## CuMgInTe$_3$ (space group Cm, #8)
r²SCAN+rVV10 results
density: 5.22 g cm⁻³
E$_{compound}$ − E$_{competing}$ phases: 26 meV per atom
cohesive energy: 3.21 eV atom⁻¹

## La$_2$MgCo$_2$(041) surface (space group Cmmm, #65)
PBEsol results
specific surface energy: 0.87 J/m2

## Pd$_6$Al$_5$ (space group Immm, #71), interstitial B atom
r²SCAN results
remark: with the framework broken
binding energy (BE) of one additional B atom: -1.38 eV

## Fe4ErGe2 (space group Pnnm)
r²SCAN results
density: 8.57 g cm⁻³
E$_{compound}$ − E$_{competing}$ phases: 34 meV per atom
DOS at the Fermi level: 0.45 per eV per atom

## MnB$_4$ (space group Pnnm, #58), spin-unpolarized
r²SCAN results
volume per atom: 7.2 Å3/atom
measured: MnB4 (C2/m): volume 7.33 Å³/atom (diffraction)

## Zn$_2$Ga$_2$O$_5$ (space group Pbca, #61)
r²SCAN results
net spin moment: 0.00 μB per atom

## VMo$_2$C$_2$ (space group P$\bar{3}$m1, #164), spin-unpolarized
r²SCAN results
density: 8.07 g cm⁻³
cohesive energy: 6.53 eV atom⁻¹
DOS at the Fermi level: 0.478 per eV per atom

## Sc$_2$Mn$_3$Si (space group P6$_3$/mmc, #194), spin-unpolarized
r²SCAN results
density: 5.62 g cm⁻³
cohesive energy: 3.90 eV atom⁻¹
DOS at the Fermi level: 0.497 per eV per atom

## Ba2CuO2Br (space group R-3m)
r²SCAN+rVV10 results
K$_0$: 48 GPa

## LaCuS$_3$ (space group P2$_1$, #4)
r²SCAN results
net spin moment: 0.00 μB per atom

## Rb$_2$Ir$_3$O$_8$(100) surface (space group C2/m, #12)
the study of adsorption in BEEF-vdW (on RPBE's structures) results
BEEF-vdW error estimate for E$_{ads}$(O): 0.14 eV

## Ho$_2$MgGe$_2$(310) surface (space group P4/mbm, #127)
r²SCAN results
WF: 3.67 eV

## LaBi$_{15}$O$_{24}$ (space group P1, #1)
r²SCANh results
formation energy per atom: -1.38 eV atom⁻¹

## Bi$_{12}$GaO$_{20}$ (space group I23, #197)
r²SCAN results
volume per atom: 15.7 Å3/atom

## HgZnGe$_2$As$_4$ (space group I$\bar{4}$, #82), elements: As and Ge
r²SCAN results
formation energy E$_f$ of the most favorable As–Ge swap defect: 1.09 eV

## AlB2-type ScB2 (space group P6/mmm)
r²SCAN results
elongation of the equilibrium crystal shape: 1.02
ECS flatness: 1
area-averaged γ of the equilibrium crystal shape (ECS): 2.53 J/m2
nanoparticle formation energy (size 5 nm): -0.696 eV atom⁻¹
sphericity of the Wulff shape: 0.92
area fraction of {0001} facets in the Wulff shape: 0.2 %